First-principles data

Crystal & Symmetry & Theory & Remark & Result & measured \\
\hline
La3YO6 & Ia-3 & HSE06 & - & calculated least direct gap 4.78 eV & - \\
Mg4ZnSe5 & R3m & HSE06 & - & calculated least direct gap 3.02 eV; calculated band gap with spin-orbit coupling 2.89 eV & - \\
orthorhombic BaMoSiO$_{6}$ & #70 & HSE06 & - & calculated least direct gap 4.39 eV; calculated band gap with spin-orbit coupling 4.36 eV; density 4.31 g/cm³; energy above competing phases 130 meV/atom & - \\
SrO2 & C2/c & HSE06 & - & calculated least direct gap 5.50 eV & - \\
rhombohedral ordered Bi$_{2}$Te$_{1.5}$Se$_{1.5}$ & #160 & HSE06 & - & calculated least direct gap 0.68 eV; calculated band gap with spin-orbit coupling 0.11 eV & - \\
tetragonal lithium calcium orthosilicate (Li$_{2}$CaSiO$_{4}$) & #121 & HSE06 & - & calculated least direct gap 7.72 eV & - \\
Zn5TeSe4 & I-4 & HSE06 & - & calculated least direct gap 2.38 eV & - \\
orthorhombic SbAsSe$_{3}$ & #62 & HSE06 & - & calculated least direct gap 1.03 eV; calculated band gap with spin-orbit coupling 0.92 eV & - \\
cubic RhAsSe & #198 & HSE06 & - & calculated least direct gap 1.96 eV & - \\
Ca2CdN2 & I4/mmm & r2SCANh & - & calculated least direct gap 1.70 eV; calculated band gap with spin-orbit coupling 0.87 eV; density 4.29 g/cm³; energy above competing phases 14 meV/atom & - \\
orthorhombic lanthanum rhodium oxide (LaRhO$_{3}$) & #63 & HSE06 & - & calculated least direct gap 2.50 eV & LaRhO3 (perovskite, Pnma): band gap = 1.6 eV (approximate value) \\
trigonal Ho$_{2}$O$_{2}$Se & #164 & HSE06 & 4f levels left out & calculated least direct gap 3.28 eV & - \\
monoclinic Li$_{3}$LuCl$_{6}$ & #5 & HSE06 & - & calculated least direct gap 6.91 eV & - \\
tetragonal LiTiVO$_{4}$ & #95 & r2SCAN+U & - & calculated least direct gap 1.31 eV & - \\
Na$_{2}$ZnAlF$_{7}$ weberite & - & HSE06 & - & calculated least direct gap 7.38 eV & - \\
trigonal ordered Rb$_{1.5}$Na$_{0.5}$MoO$_{4}$ & #164 & HSE06 & - & calculated least direct gap 6.11 eV & optical gap = 4.84 eV (UV-vis-NIR diffuse reflectance edge) \\
orthorhombic C$_{4}$N$_{6}$ & #64 & HSE06 & - & calculated least direct gap 3.10 eV & - \\
chalcopyrite MgSnAs$_{2}$ & - & HSE06+D3 & - & calculated least direct gap 1.47 eV; density 4.60 g/cm³; energy above competing phases 19 meV/atom & - \\
LiCaAlF6 & P-31c & PBE0 & - & calculated least direct gap 10.93 eV; density 2.96 g/cm³; energy above competing phases -21 meV/atom & optical gap = 11.07 eV (VUV absorption edge at 112 nm), density = 2.99 g/cm³ (trigonal, 300 K) \\
tetragonal Si$_{3}$P$_{4}$ & #121 & HSE06 & - & calculated least direct gap 1.29 eV & - \\
InGa3Se4 & Pm & HSE06 & - & calculated least direct gap 1.68 eV; calculated band gap with spin-orbit coupling 1.65 eV & - \\
tetragonal SrCu$_{2}$GeS$_{4}$ & #121 & HSE06+D3 & - & calculated least direct gap 1.75 eV; calculated band gap with spin-orbit coupling 1.75 eV; density 4.44 g/cm³; energy above competing phases 26 meV/atom & SrCu2GeS4 (trigonal): band gap = 2.8 eV, density = 4.12 g/cm³ (calculated from X-ray cell) \\
tetragonal YBiV$_{2}$O$_{8}$ & #119 & HSE06 & - & calculated least direct gap 4.39 eV; calculated band gap with spin-orbit coupling 3.91 eV & Bi0.5Y0.5VO4 (alloy, I41/amd): band gap = 2.7 eV (diffuse reflectance onset) \\
monoclinic Na$_{2}$AgGdBr$_{6}$ & #5 & HSE06 & - & calculated least direct gap 4.44 eV & - \\
MgCdGe2As4 & I-4 & HSE06 & - & calculated least direct gap 1.11 eV; calculated band gap with spin-orbit coupling 1.05 eV & - \\
Y2NICl2 & C2/m & HSE06 & - & calculated least direct gap 2.89 eV; calculated band gap with spin-orbit coupling 2.74 eV & - \\
triclinic ZnGeC$_{8}$O$_{8}$N$_{12}$H$_{20}$Cl$_{4}$ & #2 & HSE06+D3 & - & calculated least direct gap 5.23 eV; calculated band gap with spin-orbit coupling 5.22 eV; density 2.02 g/cm³; energy above competing phases 56 meV/atom & - \\
HgS & P63mc & HSE06 & - & calculated least direct gap 0.40 eV & HgS (α (cinnabar, hexagonal), P3121): band gap = 2.0 eV \\
monoclinic CsOsRe$_{2}$Se$_{4}$Cl$_{3}$ & #9 & HSE06 & - & calculated least direct gap 2.68 eV & - \\
orthorhombic ordered Sn$_{0.75}$Ge$_{0.25}$O$_{2}$ & #71 & HSE06 & - & calculated least direct gap 2.97 eV; density 6.80 g/cm³; energy above competing phases 35 meV/atom & - \\
monoclinic beryllium diphosphide (BeP$_{2}$) & #15 & HSE06 & - & calculated least direct gap 1.64 eV; density 2.51 g/cm³; energy above competing phases -226 meV/atom & BeP2 (phase not stated): density = 2.49 g/cm³ \\
Ag2HgSnTe4 & I-4 & HSE06 & - & calculated least direct gap 0.50 eV & - \\